Simulation summary

Cu5AgPt2 (space group Cmmm, #65), -1.5% (010) biaxial strain by GGA-PBEsol -> V/N 12.9 Å³ per atom
ordered Hf0.25Zr0.25Ti0.5O2 (space group Pm, #6), +1.6% (001) biaxial strain by SevenNet-l3i5 (machine-learned potential) -> V/N 19.3 Å³ per atom
HfZrN2 (space group P-6m2) by DFT-LDA -> V/N 11.4 Å³ per atom
NbZrSr2O6 (space group P4/mmm, #123) by GGA-PBE -> V/N 14.1 Å³ per atom
Co3O4 (space group Fd-3m) by GGA-PBEsol (remark: doubtful) -> V/N 8.9 Å³ per atom [expt.: volume 9.43 Å³/atom (296 K, diffraction)]
zinc arsenide (space group Pn-3m, #224), external pressure of 1.5 GPa by GGA-PBEsol -> V/N 19.5 Å³ per atom [expt.: Zn3As2 (Pn-3m) at ambient pressure: volume 19.61 Å³/atom (diffraction)]
R-niobium(V) oxide by GGA-PBEsol -> V/N 13.8 Å³ per atom [expt.: volume 14.64 Å³/atom (diffraction)]
Sn3SiO8 (space group C2) by rigid-ion Morse (force field) -> V/N 12.4 Å³ per atom